First-principles data

Within mBEEF, GaPdZr [P6_3/mmc, #194] is found to have an atomic volume of 16.7 Å³ per atom.
Within rev-vdW-DF2, a sheet of TaS2 is found to have a DOS within ~0.2 eV of EF of 0.798 states/eV per atom.
Within LDA, AsGa4P2Sb [I-4, #82] is found to have a CBM effective mass of 0.05 m_0.
Experiment gives BW2 (I4/mcm) a volume of 12.26 Å³/atom (diffraction). Within HSE06, BW2 [I4/mcm, #140] is found to have an atomic volume of 12.2 Å³ per atom.